Pt$_{10}$SnGe in P$\bar{1}$ by MACE-MPA-0 (machine-learned potential) -> bulk modulus K 211 GPa
ScBiSb2Se2Te4 in Pm, +0.5% biaxial strain in the (010) plane by HSE06+D3(BJ) -> calculated VBM–CBM gap 1.0 eV
Ti$_4$CSb$_2$N in P$\bar{3}$m1 by mBEEF -> density of states within about 0.2 eV of the Fermi energy 0.568 states/eV per atom
TaNbRu$_2$ in Imma by PBEsol -> V/N 15 A^3/atom
Ti$_3$MoS$_2$Se$_6$ in Pmm2 by revTPSS (remark: doubtful: it includes the strain energy of another functional's geometry) -> heat of formation -1.0 eV atom⁻¹
V$_3$Mo$_3$Ni$_2$ in R32 by r²SCAN -> density of states within about 0.2 eV of the Fermi energy 1.058 states/eV per atom, electron spin polarization in an energy window around E$_F$ 12.26 %, max. atomic spin moment m$_s$ 0.566 μB
In2MnZnF6 in Fm-3m, -2% biaxial strain in the (110) plane by PBEsol -> V/N 14 A^3/atom
TiCu$_3$ in Fm$\bar{3}$m, at the lattice parameters of VCu$_3$ by rSCAN -> density of states within about 0.2 eV of the Fermi energy 0.663 states/eV per atom, mean Fermi speed 3.569 10⁵ m/s
WO$_3$ in P$\bar{4}$2$_1$m, ε$_{biax}$ = -2.25% in the (100) plane, all other strains zero by PET-OMat-S (machine-learned potential) -> min. optical phonon freq. at Γ (imag. as negative) 46.33 cm⁻¹
TaNb3CN in Cm, on the lattice of TaMo3CN by LDA -> density of states within about 0.2 eV of the Fermi energy 0.644 states/eV per atom
MnZn$_3$O$_4$ in P$\bar{4}$3m by HSE06 -> G$_{Hill}$ 39.49 GPa, Young's modulus E in the Hill approximation 108.2 GPa, highest phonon frequency at q = 0 for the cell used in the calculation 539.2 cm⁻¹, max. atomic spin moment m$_s$ 4.246 μB, enthalpy of mixing ΔH$_{mix}$ from the F$\bar{4}$3m end members ZnO and MnO -8.149 meV/atom, ν$_{VRH}$ 0.369
Sr$_5$MgSe$_5$S in Cm by r²SCAN -> relative permittivity ε$_r$ (electronic contribution, averaged over directions) 4.829, polarization-averaged long-wavelength refractive index 2.197
Rb$_2$NaLiSe$_2$ in P$\bar{4}$m2 by PET-MAD-S 1.6 (machine-learned potential) -> min. optical phonon freq. at Γ (imag. as negative) 57.90 cm⁻¹, mean phonon thermal conductivity κ$_{ph}$ at a temperature of 300 K 1.045 W/m-K, κ$_L$ (⊥ c, 300 K) 1.148 W/m-K, c-axis component of the lattice thermal conductivity tensor at 300 K 0.840 W/m-K, average κ$_L$ at 300 K (isotopically pure) 1.051 W/m-K
Pt$_4$SnSi$_3$S$_4$ in P1 by PBEsol -> bulk modulus K 154 GPa
TiAgAl in P6$_3$/mmc by LDA -> density of states within about 0.2 eV of the Fermi energy 0.970 states/eV per atom
BiSbSTeSe in Cm, +2% (100) biaxial strain by r2SCAN+D4 -> strain-induced change in total energy 5.079 meV/atom, half-trace of the in-plane stress tensor (compression negative) 1.293 GPa
Rb$_5$AgO$_2$Te in P4/mmm by r2SCAN+D4 -> relative permittivity ε$_r$ (electronic contribution, averaged over directions) 3.231, polarization-averaged long-wavelength refractive index 1.798
Mg$_5$NiO$_6$ in C2/m by PET-OMat-S (machine-learned potential) -> bulk modulus K 159 GPa
RbCsAg$_3$AuSb$_2$ in Cm by r²SCAN -> min. optical phonon freq. at Γ (imag. as negative) 24.70 cm⁻¹
Sc$_2$ZnGeN$_4$ in I$\bar{4}$ by r²SCAN -> static dielectric constant 12
Ba in Cmcm by r²SCAN -> V/N 65 A^3/atom [expt.: Ba (Im-3m): volume = 62.50 Å³/atom (5 K, diffraction)]
Ba$_4$Tl$_3$InP$_4$ in Cm by r²SCAN -> mean distance between the phosphorus site and the 7 closest atoms 3.117 Å
AgInSn in Ima2 by PBEsol -> V/N 22 A^3/atom
Sn$_5$GeSi$_3$C$_3$ in Cm, +2% (010) biaxial strain by r²SCAN -> V/N 21 A^3/atom
In$_4$PAsSb$_2$ in R3m, at 1 GPa by PBEsol -> V/N 30 A^3/atom
TaNbSi in Fmmm by r²SCAN -> V/N 16 A^3/atom
KAu$_3$S$_2$ in P$\bar{3}$m1 by PBEsol -> orientationally averaged effective hole mass (harmonic average) 0.359 mₑ, G$_{Hill}$ 6.04 GPa, Young's modulus E in the Hill approximation 16.12 GPa, c$_{11}$ 29.25 GPa, c$_{12}$ 18.98 GPa
GaAl$_3$N$_4$ in C2/m, -3% (001) biaxial strain by HSE06+BSE -> index of refraction n at a wavelength of 589 nm accounting for electron-hole attraction 2.387
MgThIBr$_5$ in Cm by HSE06+D3(BJ) -> V/N 34 A^3/atom
In$_4$AlPN$_4$ in Imm2 by rev-vdW-DF2 -> calculated VBM–CBM gap 0.0 eV
K$_2$AlH$_5$ in P4/mmm by MS2 -> heat of formation -0.4 eV atom⁻¹
CoSn in P2$_1$/m, at the lattice parameters of AuSn by r²SCAN -> magnetic moment 0.9 Bohr magnetons per atom